With PET-OMat-S (machine-learned potential), we obtain for LaGe in Pnma a volume of 27.1 Å³/atom. Measurements on LaGe (Cmcm) find a volume of 26.46 Å³/atom (diffraction).

Calculations on Ag1 Al1 in P$\bar{6}$m2 with PBEsol yield a volume of 16.2 Å³/atom. Measurements on Ag1 Al1 (R-3m) find a volume of 17.18 Å³/atom (diffraction).

Calculations on wurtzite InN (-1.5% isotropic strain within the (10$\bar{1}$0) plane) with AM05 yield a volume of 15.6 Å³/atom. In the lab, unstrained InN (P63mc) shows a volume of 15.39 Å³/atom (diffraction).

With MACE-MPA-0 (machine-learned potential), we obtain for Co1 Cu1 Nb2 in P4/mmm (under uniaxial strain of -1% in the [110] direction) a volume of 14.8 Å³/atom.

With Stillinger-Weber (force field), we obtain for Cd1 Hg1 Te2 in P3m1 a volume of 33.8 Å³/atom.

Calculations on Bi6 Pb1 Se10 in R$\bar{3}$m with LDA yield a volume of 27.9 Å³/atom.

With MACE-MPA-0 (machine-learned potential), we obtain for Ba1 Nb2 O6 Pb1 in P4mm a volume of 14.2 Å³/atom.

Calculations on B1 N1 Si2 in Pmm2 with AM05 yield a volume of 10.8 Å³/atom.

With Tersoff (force field), we obtain for Ge1 Si1 in Cm (under uniaxial strain of -1.2% in the [010] direction) a volume of 21.1 Å³/atom.

With SevenNet-l3i5 (machine-learned potential), we obtain for N8 Te1 W1 Zn6 in Pm (under uniaxial strain of +2.4% in the [001] direction) a volume of 12.9 Å³/atom.

With PET-OMat-S (machine-learned potential), we obtain for As1 Ga1 In1 N1 in R3m (-2% isotropic strain within the (11$\bar{2}$0) plane) a volume of 19.3 Å³/atom.

With optB88-vdW, we obtain for S8 Ti1 Zr3 in Amm2 (at 1.5 GPa) a volume of 20.0 Å³/atom.